First-principles data

Within PET-MAD-S 1.6 (machine-learned potential), Cd3Mg4ZnS5Se3 (Cm) is found to have a volume per atom of 24.5 A^3/atom.
Within PBE, B1 niobium carbide is found to have a volume per atom of 11.3 A^3/atom. Experiment gives it a volume of 11.16 Å³/atom (diffraction).
GeSiCSn (R3m) was studied in PET-OMAD-S (machine-learned potential), where its volume per atom equals 18.3 A^3/atom.
Ge2PBr (Pmn2_1) was studied in rev-vdW-DF2, where its volume per atom equals 23.4 A^3/atom.
La3Mg (Pm-3m) was studied in PBEsol, where its volume per atom equals 31.8 A^3/atom.
Within PBEsol, chalcopyrite silver gallium selenide (I-42d) is found to have a volume per atom of 24.3 A^3/atom. In the lab, it shows a volume of 24.42 Å³/atom (diffraction).
rutile ruthenium dioxide was studied in PBEsol, where its volume per atom equals 10.3 A^3/atom. In experiments on it, the volume is 10.45 Å³/atom (diffraction).
Within PBE+D3(BJ), ordered MoS1.5Se0.5 (P2_1/m) is found to have a volume per atom of 17.9 A^3/atom.
Within BLYP, Ru2Al3 (I4/mmm) is found to have a volume per atom of 14.5 A^3/atom.
TiSn3O8 (P3m1) was studied in rigid-ion Morse (force field), where its volume per atom equals 27.5 A^3/atom.
Within MACE-MPA-0 (machine-learned potential), LuGaO3 (R32) is found to have a volume per atom of 11.8 A^3/atom.
Within PBE, orthorhombic nickel germanide is found to have a volume per atom of 13.7 A^3/atom. Experimentally, it has a volume of 13.40 Å³/atom (diffraction).
hexagonal potassium antimonide was studied in PBEsol, where its volume per atom equals 41.5 A^3/atom. Measurements on it find a volume of 42.02 Å³/atom (diffraction).
Within PBEsol, Sr3P4 (Fdd2) is found to have a volume per atom of 25.2 A^3/atom. In the lab, it shows a volume of 25.90 Å³/atom (diffraction).
Ca3Ag2AuPSb2 (Pm) was studied in r2SCAN, where its volume per atom equals 22.9 A^3/atom.
NiCu2Au (P2/m) was studied in LDA, where its volume per atom equals 12.2 A^3/atom.